Simulation summary

| Compound | Space group | Case | Method | Atomic volume [Å^3/atom] | measured |
|---|---|---|---|---|---|
| Mg6TeSO12 | R-3 | - | DFT (PBEsol) | 10 | - |
| Al2AsSb | R3m | +1.6% biaxial strain in the (10-10) plane | revPBE+D3(BJ) | 26 | - |
| Sr2TiSnO6 (strontium titanium tin oxide) | I4/m | -1.5% biaxial strain in the (100) plane | MACE-MPA-0 (machine-learned potential) | 13 | - |
| intermetallic Ag2NiSn | Fm-3m | - | DFT (PBE) | 17 | - |
| titanium(IV) selenide (TiSe2) | P42/nmc | at 8 GPa | PET-MAD-S 1.6 (machine-learned potential) | 20 | TiSe2 (P-3m1) at ambient pressure: volume = 21.80 Å³/atom (diffraction) |
| HfTiZr2S8 (hafnium titanium zirconium sulfide) | C222 | +1.5% biaxial strain in the (100) plane | PET-OMat-S (machine-learned potential) | 24 | - |
| PbCdTe2 (lead cadmium telluride) | R-3m | -0.5% biaxial strain in the (11-20) plane | PET-OMAD-S (machine-learned potential) | 30 | - |
| Y2ScAlN4 | P2/m | at 4 GPa | DFT (r2SCAN) | 12 | - |